Calculated properties

When unstrained AlN (P63mc) is measured, the volume is 10.43 Å³/atom (diffraction). With DFT-PBEsol, we obtain for wurtzite AlN (-3% uniaxial strain along [1-100]) a mean atomic volume of 10.3 Å3/atom.
Calculations on CdIrSi3 (space group I4mm) with DFT-PBE yield a mean atomic volume of 16.8 Å3/atom.
Experiment gives CuBr (F-43m) a volume of 23.03 Å³/atom (diffraction). Calculations on zinc blende CuBr with DFT-r2SCAN yield a mean atomic volume of 22.9 Å3/atom.
Experimentally, SiC (R3m) has a volume of 10.33 Å³/atom (diffraction). Calculations on SiC (space group P3m1) with PET-OMat-S (machine-learned potential) yield a mean atomic volume of 10.9 Å3/atom.
Calculations on NbWC (space group P4/nmm) with DFT-r2SCAN yield a mean atomic volume of 13.1 Å3/atom.
With DFT-PBEsol, we obtain for Sc4SbP3 (space group Pm-3m) a mean atomic volume of 19.7 Å3/atom.
In the lab, unstrained ZnS (F-43m) shows a volume of 19.84 Å³/atom (diffraction). With PET-OMAD-S (machine-learned potential), we obtain for zinc-blende ZnS (space group F-43m) (-2% biaxial strain in the (001) plane) a mean atomic volume of 18.9 Å3/atom.
Calculations on AsAlNP (space group Pmm2) with PET-MAD-S 1.6 (machine-learned potential) yield a mean atomic volume of 15.4 Å3/atom.
In experiments on TaB (Cmcm), the volume is 11.21 Å³/atom (diffraction). With DFT-r2SCAN, we obtain for TaB (space group Cmcm) a mean atomic volume of 11.2 Å3/atom.
Calculations on CuGeP2 (space group I-42d) with DFT-PBEsol yield a mean atomic volume of 18.4 Å3/atom.
With Stillinger-Weber (force field), we obtain for ordered ZnS0.5Se0.5 (space group P3m1) (-0.5% biaxial strain in the (0001) plane) a mean atomic volume of 21.3 Å3/atom.
Calculations on Ta2VN3 (space group P-62m) with DFT-PBEsol yield a mean atomic volume of 10.7 Å3/atom.
Measurements on Li2AuSn (F-43m) find a volume of 16.68 Å³/atom (diffraction). Calculations on Li2AuSn (space group F-43m) with DFT-PBEsol yield a mean atomic volume of 16.7 Å3/atom.
Calculations on GaAlP2 (space group P-4m2) (-2% biaxial strain in the (001) plane) with GFN1-xTB (tight binding) yield a mean atomic volume of 21.5 Å3/atom.
Experimentally, RuS2 (Pa-3) has a volume of 14.72 Å³/atom (diffraction). Calculations on pyrite-type RuS2 (space group Pa-3) with DFT-PBE yield a mean atomic volume of 15.0 Å3/atom.
Experimentally, unstrained PdCu3 (Pm-3m) has a volume of 12.56 Å³/atom (diffraction). Calculations on L12 PdCu3 (space group Pm-3m) (+0.8% biaxial strain in the (001) plane) with DFT-PBEsol yield a mean atomic volume of 12.3 Å3/atom.
Experimentally, BN (F-43m) at ambient pressure has a volume of 5.91 Å³/atom (diffraction). With PBE+D3, we obtain for BN (space group F-43m) (at 6 GPa) a mean atomic volume of 5.8 Å3/atom.
With AM05, we obtain for B2 IrAl (space group Pm-3m) (at 4 GPa) a mean atomic volume of 13.1 Å3/atom.
Calculations on AlB2N2P (space group P3m1) (+0.75% biaxial strain in the (0001) plane) with LAK yield a mean atomic volume of 9.8 Å3/atom.
Calculations on TiMoN2 (space group Imm2) with PET-MAD-S 1.6 (machine-learned potential) yield a mean atomic volume of 9.8 Å3/atom.
Calculations on B2AsSb (space group R3m) (+3% uniaxial strain along [0001]) with DFT-PBEsol yield a mean atomic volume of 16.1 Å3/atom.
As measured, unstrained Li2Se (Fm-3m) has a volume of 18.05 Å³/atom (diffraction). Calculations on antifluorite Li2Se (-2% biaxial strain in the (111) plane) with DFT-PBEsol yield a mean atomic volume of 17.0 Å3/atom.
In the lab, Pt (Fm-3m) at ambient pressure shows a volume of 15.08 Å³/atom (diffraction). With DFT-PBEsol, we obtain for fcc Pt (at 6 GPa) a mean atomic volume of 14.7 Å3/atom.
With MACE-MPA-0 (machine-learned potential), we obtain for CuIr (space group P4/mmm) a mean atomic volume of 13.3 Å3/atom.
Calculations on AlB3N4 (space group P-4m2) with MACE-MPA-0 (machine-learned potential) yield a mean atomic volume of 7.0 Å3/atom.
Measurements on NaIn (Fd-3m) find a volume of 24.63 Å³/atom (diffraction). With MACE-MPA-0 (machine-learned potential), we obtain for NaTl-type NaIn a mean atomic volume of 25.9 Å3/atom.
Calculations on NbZr2CN2 (space group P3m1) with PET-OMAD-S (machine-learned potential) yield a mean atomic volume of 11.6 Å3/atom.
Calculations on B6P (space group R-3m) (+2.4% biaxial strain in the (0001) plane) with DFT-r2SCAN yield a mean atomic volume of 9.1 Å3/atom.
With DFT-PBEsol, we obtain for SrLi (space group Pm-3m) a mean atomic volume of 36.6 Å3/atom.
Calculations on InGaSb2N4 (space group I-4) with DFT-PBEsol yield a mean atomic volume of 15.7 Å3/atom.
With DFT-PBEsol, we obtain for LaMo2B2 (space group I4/mmm) a mean atomic volume of 15.1 Å3/atom.
Experiment gives GaAs (F-43m) a volume of 22.59 Å³/atom (diffraction). Calculations on zinc-blende GaAs (space group F-43m) with DFT-PBEsol yield a mean atomic volume of 22.7 Å3/atom.